Computed values

We ran r²SCAN on W3Co3N (Fd-3m) and found that its bulk modulus is 298 GPa.

We ran r²SCAN on orthorhombic ErCuS2 (Pnma) and found that its bulk modulus is 81 GPa.

We ran r²SCAN on rhombohedral Ca3Cu2Zn7 (R-3m) and found that its bulk modulus is 66 GPa.

We ran r²SCAN on HfNbSn (I4/mmm) and found that its bulk modulus is 135 GPa.

We ran r²SCAN on hexagonal Nb2NiGa3 (P6_3/mmc) and found that its bulk modulus is 178 GPa.

When monoclinic Ti2Ta4Al3C3 (C2/c) is calculated with r²SCAN, the bulk modulus is 186 GPa.

When AlS (R-3m) is calculated with r²SCAN+rVV10, the bulk modulus is 35 GPa.

When Mg2PtSn2 (P-1) is calculated with r²SCAN, the bulk modulus is 57 GPa.

We ran r²SCAN on rhombohedral magnesium nitride (R-3c) and found that its bulk modulus is 122 GPa.

When trigonal WMoTeSe3 (P3m1) is calculated with r²SCAN+rVV10, the bulk modulus is 49 GPa.

When rhombohedral HfP2Se6 (R3) is calculated with r²SCAN+rVV10, the bulk modulus is 19 GPa.

When orthorhombic Sc2RhCuIn4 (Amm2) is calculated with r²SCAN, the bulk modulus is 97 GPa.

We ran r²SCAN+rVV10 on tetragonal CuGa2Te4 (I-42m) and found that its bulk modulus is 39 GPa.

We ran r²SCAN on NiAs-type cobalt arsenide and found that its bulk modulus is 146 GPa. Experimentally, CoAs (MnP-type orthorhombic, Pnma) has a bulk modulus of 123 GPa (high-pressure diffraction).

When C14H13NO2 (P-1) is calculated with r²SCAN+rVV10, the bulk modulus is 11 GPa.

We ran r²SCAN on η-carbide Mo6Co6C and found that its bulk modulus is 263 GPa.

We ran r²SCAN on CsTl(BH4)2 (R-3m) and found that its bulk modulus is 15 GPa.

We ran r²SCAN on hexagonal CaGaSi (P-6m2) and found that its bulk modulus is 64 GPa.

When C7H11Cl4N2Sb (C2/c) is calculated with r²SCAN+rVV10, the bulk modulus is 15 GPa.

When rhombohedral Zr3TiN4 (R-3m) is calculated with r²SCAN, the bulk modulus is 266 GPa.

When tetragonal Sr2Au3Zn4Al (P-4m2) is calculated with r²SCAN, the bulk modulus is 71 GPa.

When tetragonal Mg2TeS (I-42d) is calculated with r²SCAN+rVV10, the bulk modulus is 49 GPa.

We ran r²SCAN on orthorhombic LiRuO2 (Pnnm) and found that its bulk modulus is 212 GPa.

When triclinic C31H32BrN3O3 (P1) is calculated with r²SCAN+rVV10, the bulk modulus is 12 GPa.